First-principles data

| Formula | Space group | Case | experiment | Functional | Calculated band gap [eV] |
|---|---|---|---|---|---|
| orthorhombic Ni5As2 | Ibam | (110)-oriented surface, 10.3 Å film | - | HSE06 | 0.00 |
| tetragonal WS2O | P4/mmm | - | - | HSE06 | 0.00 |
| tetragonal NiRb2Cl5 | I4mm | (100)-oriented surface, 14.1 Å film | - | LDA | 0.33 |
| monoclinic CsBC2F8 | P21/m | (010)-oriented surface, 3.8 Å film | - | AM05 | 6.28 |
| trigonal MnBaP2S8 | P-3 | - | - | PBEsol+DMFT | 0.91 |
| YFeIrSi2 | I-4m2 | (100) surface, 6.0 Å film | - | r2SCAN | 0.00 |
| tetragonal NbTl2RbSe4 | I-42m | - | - | HLE16 | 2.14 |
| Ba3SrPBr5 | Imm2 | - | - | HSE06 | 2.60 |
| Zn2Ag6Au | - | film with its surfaces parallel to the (110) planes, about 11 Å thick (on the ordered crystal's own axes) | - | HISS | 0.00 |
| rhombohedral Al2W3Ti3 | R32 | (10-10)-oriented surface, 8.2 Å film | - | HSE06 | 0.00 |
| orthorhombic SiAs2 | Pbam | sheet, 3 layers | - | HSE06+D3 | 1.76 |
| trigonal NbTaHf | P3m1 | - | - | HSE06 | 0.00 |
| MnRhPtAl | F-43m | (110) surface, 4.3 Å film | - | PBEsol | 0.00 |
| tetragonal Al3AsSb2 | I-4m2 | (100)-oriented surface, 6.4 Å film | - | HISS | 0.71 |
| monoclinic ReWMo3S9Te | Cm | - | - | HSE06+D3(BJ) | 0.00 |
| trigonal Sc3AsS2 | P-3m1 | (10-10)-oriented surface, 9.6 Å film | - | r2SCAN | 0.00 |
| NbRh | - | (101) film, about 11 Å thick, with Zr for the outermost Nb | - | N12 | 0.00 |
| tetragonal CrSi | P4/nmm | (110)-oriented surface, 10.6 Å film | bulk CrSi (P213): band gap = 0 eV (metallic, no gap) | HISS | 0.00 |
| YPo | Fm-3m | (001) surface, 12.5 Å film | - | HSE06 | 0.00 |
| orthorhombic W2MoTaB2 | Cmmm | - | - | r2SCAN+SOC | 0.00 |
| tetragonal Ti5CN4 | I4/mmm | - | - | HSE12s | 0.00 |
| tetragonal AlIn2PAs2 | I-4m2 | (100)-oriented surface, 8.3 Å film | - | TPSS | 1.23 |
| tetragonal Ga4NbTiV4 | P4/m | - | - | rSCAN | 0.00 |
| hexagonal La3CSb | P63/mmc | - | - | HSE06 | 0.00 |
| orthorhombic SnMgO2 | Ama2 | (010)-oriented surface, 9.3 Å film | - | HISS | 2.84 |
| monoclinic Ga8P4AsNSb2 | Cm | - | - | HSE06 | 0.00 |
| Y2IrSi | Amm2 | (010) surface, 10.3 Å film | - | r2SCAN+D3(BJ)-ATM+SOC | 0.00 |
| tetragonal NbLaO4 | I41/a | (101)-oriented surface, 14.6 Å film | NbLaO4 (C2/c): optical gap = 4.35 eV (from a fit that allows for excitons, at an unstated temperature, by diffuse reflectance, on a powder) | HSE12s | 5.61 |
| rhombohedral BiInRbCsI6 | R3 | - | - | HSE06 | 1.51 |
| hexagonal Co6HfSi6 | P6/mmm | (10-11)-oriented surface, 11.0 Å film | - | PBEsol | 0.00 |
| tetragonal GeTe | P4/m | (100)-oriented surface, 11.1 Å film | bulk GeTe (R3m): optical gap = 0.8 eV (crystalline, approximate absorption edge, probably Burstein-shifted above the true gap) | HSE06 | 0.70 |
| triclinic ZrHf2S5Te | P1 | - | - | CAM-B3LYP | 4.02 |